Computed values

PBEsol gives Cs2Hg3S4 (space group Ibam) a formation enthalpy of -0.63 eV/atom.
Experiment gives Pt2Al3 (P-3m1) a formation enthalpy of -475 kJ/mol (quoted from the de Boer and Pretorius compilations). BEEF-vdW predicts that Pt2Al3 (space group P-3m1) has a formation enthalpy of -0.94 eV/atom.
Experimentally, ZrPt (Cmcm) has a formation enthalpy of -190 kJ/mol. BLYP gives ZrPt (space group Cmcm, No. 63) a formation enthalpy of -1.21 eV/atom.
PBEsol predicts that perovskite BaZrS3 (space group Pnma) has a formation enthalpy of -1.90 eV/atom.
r2SCANh predicts that PbAlO(BO3) (space group Pnma) has a formation enthalpy of -2.55 eV/atom.
vdW-DF-cx predicts that HoVO4 (space group I41/amd, No. 141) has a formation enthalpy of -3.15 eV/atom.
optB88-vdW gives TiAu2 (space group I4/mmm, No. 139) a formation enthalpy of -0.47 eV/atom.
Experimentally, NiFe2O4 (Fd-3m) has a formation enthalpy of -1084 kJ/mol (298 K). BEEF-vdW predicts that inverse spinel NiFe2O4 (space group Imma) has a formation enthalpy of -1.20 eV/atom.
r2SCANh gives Zn2Mo3O8 (space group P63mc, No. 186) a formation enthalpy of -1.99 eV/atom.
Measurements on CuGaSe2 (I-42d) find a formation enthalpy of -316.6 kJ/mol. revPBE+D3 gives chalcopyrite CuGaSe2 a formation enthalpy of -0.39 eV/atom.
In experiments on SbI3 (R-3), the formation enthalpy is -100.4 kJ/mol (298 K). vdW-DF-cx gives rhombohedral SbI3 (space group R-3, No. 148) a formation enthalpy of -0.32 eV/atom.
r2SCAN+D4 gives NaAsS2 (space group P21/c, No. 14) a formation enthalpy of -0.72 eV/atom.